Calculated properties

## SrCaGe (Pnma)
DFT (r2SCAN) results
volume: 30.5 Å³ per atom
measured: volume = 30.77 Å³/atom (diffraction)

## CdAsP (I2_12_12_1)
hybrid DFT (HSE06) results
volume: 23.9 Å³ per atom

## TiRhAs (Pnma)
DFT (r2SCAN) results
volume: 14.9 Å³ per atom
measured: volume = 14.88 Å³/atom (diffraction)

## K2In7 (P-3m1)
DFT (r2SCAN) results
volume: 29.6 Å³ per atom

## laitakarite (Bi4Se3)
r²SCAN+rVV10 results
volume: 30.7 Å³ per atom
measured: volume = 30.08 Å³/atom (diffraction)

## RbSrCl3 (R-3)
DFT (r2SCAN) results
volume: 36.3 Å³ per atom

## Ti5Ni3 (P4/mmm)
r²SCAN+rVV10 results
volume: 14.1 Å³ per atom

## TmMn6Ga2Sn4 (P6/mmm)
DFT (r2SCAN) results
volume: 18.0 Å³ per atom

## Mn3Zn5 (Cmmm)
DFT (r2SCAN) results
volume: 14.1 Å³ per atom

## C2ONCl (P-1)
rev-vdW-DF2 results
volume: 17.6 Å³ per atom

## CaPO3F·2H2O (P-1)
HSE06+D3 results
volume: 9.9 Å³ per atom
measured: volume = 10.41 Å³/atom (diffraction)

## Hf2NbFe8Al (P3m1)
DFT (r2SCAN) results
volume: 13.8 Å³ per atom

## HfNb2C2 (C2/c)
DFT (r2SCAN) results
volume: 13.7 Å³ per atom

## LiMoO(PO4) (P-1)
r²SCAN+U results
volume: 11.5 Å³ per atom

## Li6Pd2Si (R-3m)
DFT (r2SCAN) results
volume: 13.7 Å³ per atom

## RbCaI3 (Pnma)
DFT (r2SCAN) results
volume: 42.6 Å³ per atom